## CdZn3GeO6 in R3m
SevenNet-l3i5 (machine-learned potential) results
formation energy: -1.22 eV atom⁻¹

## Co₉FeTi₂ in P4/mmm
EAM (force field) results
lowest optical phonon frequency at Γ (imaginary shown as negative): 98.31 cm⁻¹

## CdS₂Se₃Zn₄ in Imm2, biaxial ε∥ = -3%, (100) plane
hybrid DFT (HSE06) results
theoretical smallest valence-to-conduction band gap at the same k-point: 2.315 eV
directionally averaged hole effective mass (harmonic mean): 0.344 m_e
strain energy: 15.42 meV/atom
mean in-plane stress σ∥ (positive = tensile): -3.623 GPa

## HfMoS₆Ti in R3
DFT-LDA results
total magnetic moment per atom: 0.00 μ_B/atom

## AlPd₂Pt₂ in I4/mmm
WC results
mean density of states in a window of roughly ±0.2 eV centred on EF: 0.983 states/eV per atom

## CaRb₂SnTe₄ in I-42m
hybrid DFT (HSE06) results
mean atomic volume: 39.3 Å³/atom

## CdMg₄S₆Zn in C2
DD-PBE0 results
strong-absorption onset (α = 10 μm⁻¹): 4.423 eV
reflectivity R(λ = 589 nm): 18.28 %
RI at 589 nm: 2.494
extinction coefficient at 589 nm: 0.000
RI at 193 nm: 3.186
extinction coefficient at 193 nm: 1.624

## As₃PRh₄Ti₄ in Pm
PET-OMat-S (machine-learned potential) results
formation energy: -0.92 eV atom⁻¹

## HoSCl in Pmmn
HSE06+D3(BJ) results
total magnetic moment per atom: 1.33 μ_B/atom

## Au₂HgMg₃ in P4/mmm, at the lattice parameters of Mg₃IrAu₂
MN15-L results
mean density of states in a window of roughly ±0.2 eV centred on EF: 0.248 states/eV per atom

## CoNi₂PtSi₅ in P3m1
r²SCAN+rVV10 results
formation energy: -0.36 eV atom⁻¹

## F₅GaZn in Immm, +1.5% strain applied along the [100] axis
DFT (r2SCAN) results
directionally averaged hole effective mass (harmonic mean): 1.791 m_e
longitudinal stress in uniaxial tension (+) or compression (−): 3.123 GPa

## Hf8Ni4As3P in Cm
r²SCAN+rVV10 results
remark: doubtful: it includes the strain energy of another functional's geometry
formation energy: -0.92 eV atom⁻¹

## AlLiNiSc in F-43m
DFT (r2SCAN) results
formation energy: -0.45 eV atom⁻¹

## RhTa in P4/mmm
hybrid DFT (HSE06) results
mean density of states in a window of roughly ±0.2 eV centred on EF: 0.574 states/eV per atom
⟨vF⟩: 8.243 10⁵ m/s

## Al₂GaP₃ in P3m1, -0.8% strain applied along the [0001] axis
MACE-MPA-0 (machine-learned potential) results
lowest optical phonon frequency at Γ (imaginary shown as negative): 81.69 cm⁻¹

## InGaZnO4 in R3m
BLYP results
directionally averaged hole effective mass (harmonic mean): 0.956 m_e

## C₆H₆Se₄ in P2₁
rVV10 results
incompressibility: 13 GPa

## wurtzite AlAs in P6₃mc
DFT (PBEsol) results
electron band mass: 0.29 m_e
expt.: AlAs (zincblende, F-43m): electron mass = 0.35 m_e (300 K)

## AsCdInTe in R3m
DFT (r2SCAN) results
VRH shear modulus G: 20.17 GPa
Hill Young's modulus EH: 53.02 GPa
single-crystal elastic constant C11: 78.29 GPa
single-crystal elastic constant C12: 32.73 GPa
single-crystal elastic constant C13: 29.43 GPa
single-crystal elastic constant C33: 88.64 GPa

## GeRu₄Si₃ in R3, +1.2% strain applied along the [1-100] axis
hybrid DFT (HSE06) results
theoretical smallest valence-to-conduction band gap at the same k-point: 0.821 eV
strain energy: 1.881 meV/atom
longitudinal stress in uniaxial tension (+) or compression (−): 3.761 GPa

## Au₅GeZn₄ in P4/mmm, pressurized to 16 GPa
DFT (PBEsol) results
unit cell dimension a: 3.048 angstrom
unit cell dimension c: 15.49 angstrom
volumetric mass density: 15.21 g/cm³
mean distance to the closest neighbouring atom: 2.641 angstrom
shortest bond length from Au to its first coordination sphere: 2.623 angstrom
d_max from Au to its first coordination shell: 3.048 angstrom

## Ga₅Mn₄Ni in P4/mmm
DFT (PBEsol) results
mean density of states in a window of roughly ±0.2 eV centred on EF: 0.480 states/eV per atom
spin polarisation near the Fermi level: -27.00 %
largest atomic spin magnetic moment: 2.459 Bohr magnetons

## β-InSe, +1.2% [1-100]/[11-20] shear strain
evGW@r²SCAN results
theoretical smallest valence-to-conduction band gap at the same k-point: 1.552 eV
expt.: unstrained InSe (P63/mmc): band gap = 1.34 eV (single crystal, 17 K, optical absorption edge)

## O₂Sc in C2/m
HISS results
theoretical smallest valence-to-conduction band gap at the same k-point: 6.341 eV

## W5V2 in I4/mmm
PET-OMat-S (machine-learned potential) results
incompressibility: 259 GPa

## Au₄B in R-3m
SevenNet-0 (machine-learned potential) results
formation energy: 0.24 eV atom⁻¹

## B11 AuTi, -1.6% strain applied along the [001] axis
vdW-DF results
theoretical band gap Eg: 0.00 eV

## AlMg₂NaSe₄ in I-42m
EV93 results
mean electronic dielectric constant ε∞: 4.272
long-wavelength refractive index n∞ averaged over polarisation directions: 2.067
ne − no: 0.007

## 1T-PdSe₂ in P-3m1, +1.2% strain applied along the [0001] axis
MACE-MPA-0 (machine-learned potential) results
mean atomic volume: 20.6 Å³/atom
expt.: unstrained PdSe2 (Pbca): volume = 21.20 Å³/atom (diffraction)

## HfPbRh in Pnma
DFT (r2SCAN) results
formation energy: -0.37 eV atom⁻¹

## AlFeMgNb in F-43m
DFT (r2SCAN) results
electron band mass: 0.35 m_e